DFT results

Rh$_{3}$Ni$_{2}$ in R$\bar{3}$m by PBEsol+DMFT -> highest long-lived on-site d-electron moment in the paramagnetic (PM) phase 0.329 μB, largest instantaneous d-shell magnetic moment 1.312 μB, quasiparticle mass enhancement 1/Z 1.741
NbCr$_{2}$Se$_{5}$S in Cm by TM -> net spin moment 0.57 μ_B/atom
C10H7As3 in P-1 by optB88-vdW -> calculated minimum direct energy gap 1.695 eV
CoNiCu in P3m1 by DFT (LDA) -> net spin moment 0.66 μ_B/atom
Ta5CrMn6 in Immm by MACE-MPA-0 (machine-learned potential) -> minimum optical phonon frequency ω$_{min}$ at the Γ point (imaginary modes negative) 97.42 cm⁻¹
Ag$_{4}$SnGeSe$_{2}$Te$_{4}$ in Cm by PET-MAD-S 1.6 (machine-learned potential) (remark: without LO-TO splitting) -> ω$_{max}$(Γ) 224 cm⁻¹
NiPtCoSi3 in Pmm2, -3.6% uniaxial strain parallel to [100] by DFT (LDA) -> D(E) averaged from about 0.2 eV below to about 0.2 eV above E$_{F}$ 0.551 states/eV per atom
Ta4RuCo7 in P2/m, +2.4% biaxial strain in the (001) plane by DFT-PBEsol -> lattice constant a 4.885 Å, lattice parameter b 4.830 Å, unit-cell parameter c 6.560 Å, density 13.28 g/cm^3, mean NN distance 2.470 Å, minimum distance from Co to its nearest neighbors 2.340 Å
Sc$_{6}$CoNi in Pmmm, -1.2% [010] uniaxial strain by DFT-PBEsol -> D(E) averaged from about 0.2 eV below to about 0.2 eV above E$_{F}$ 1.483 states/eV per atom, near-E$_{F}$ spin polarization 1.91 %, maximum local spin moment 0.093 μB, energy relative to the unstrained structure 0.852 meV per atom, tension-positive uniaxial stress -1.011 GPa
Pd3Se4 in Fd-3m by BEEF-vdW -> heat of formation -0.23 eV per atom
CrRh$_{3}$ in Pm$\bar{3}$m by DFT-r2SCAN -> D(E) averaged from about 0.2 eV below to about 0.2 eV above E$_{F}$ 0.990 states/eV per atom, Fermi-surface average of v$_{F}$ 5.078 10⁵ m/s, near-E$_{F}$ spin polarization 23.36 %, maximum local spin moment 2.880 μB
Pt$_{2}$Pd$_{2}$GeSi$_{3}$ in Pm by DFT-r2SCAN -> density 10.32 g/cm^3, mean NN distance 2.442 Å, lattice constant a 5.622 Å, lattice parameter b 3.575 Å, unit-cell parameter c 6.085 Å, lattice angle β of the conventional cell 90.08 degrees
Hf4CoP in P4/mcc, -1.5% uniaxial strain along [001] by DFT-r2SCAN -> calculated energy gap 0.00 eV
HfZrO$_{2}$Se$_{2}$ in Pmm2, external pressure of 2.5 GPa by DFT-PBEsol -> calculated minimum direct energy gap 0.675 eV
Fe$_{5}$Hg in Cmmm by vdW-DF-cx -> net spin moment 2.06 μ_B/atom
Pb$_{5}$ZnS$_{3}$Te$_{3}$ in P3m1 by DFT-PBEsol -> median of the energy distribution of optical transitions 2.235 eV
Sc$_{4}$As$_{2}$SbSe in P2/m, biaxially strained by +2.4% in the (001) plane by DFT-r2SCAN -> lattice constant a 7.004 Å, lattice parameter b 4.031 Å, unit-cell parameter c 6.767 Å, density 4.907 g/cm^3, mean NN distance 2.783 Å, minimum distance from As to its nearest neighbors 2.747 Å
LaLuAl$_{2}$O$_{6}$ in P$\bar{3}$m1, external pressure of 15 GPa by DFT-HSE06 -> volumetric change -7.144 %
La$_{3}$Cu$_{3}$Sb$_{4}$ in I$\bar{4}$3d, biaxially strained by -0.75% in the (110) plane by DFT-r2SCAN -> density 7.599 g/cm^3, mean NN distance 2.809 Å, minimum distance from Cu to its nearest neighbors 2.720 Å, distance from copper to the furthest atom in its first coordination sphere 3.028 Å, ε$_{⊥}$ (normal to the (110) plane) 0.447 %
C$_{2}$H$_{12}$B$_{2}$N$_{2}$ in P2$_{1}$/c by DFT (LDA) -> average volume per atom 6.5 Å³/atom [experiment: volume = 7.55 Å³/atom (100 K, diffraction)]
RhAuCu$_{4}$ in Pmmm by PET-OMAD-S (machine-learned potential) -> minimum optical phonon frequency ω$_{min}$ at the Γ point (imaginary modes negative) 66.03 cm⁻¹
Mo2S2SeTe in P3m1, -2% biaxial strain in the (0001) plane by rev-vdW-DF2 -> average volume per atom 19.5 Å³/atom
Hf2Pt2GaBi in P-4m2 by DFT-PBEsol (remark: without LO-TO splitting) -> ω$_{max}$(Γ) 185 cm⁻¹
Nb2Se3 in P21/m, +2.4% biaxial strain in the (100) plane by PBEsol+D3(BJ)-ATM -> D(E) averaged from about 0.2 eV below to about 0.2 eV above E$_{F}$ 0.480 states/eV per atom, energy relative to the unstrained structure 11.80 meV per atom, average in-plane stress (tensile positive) 3.988 GPa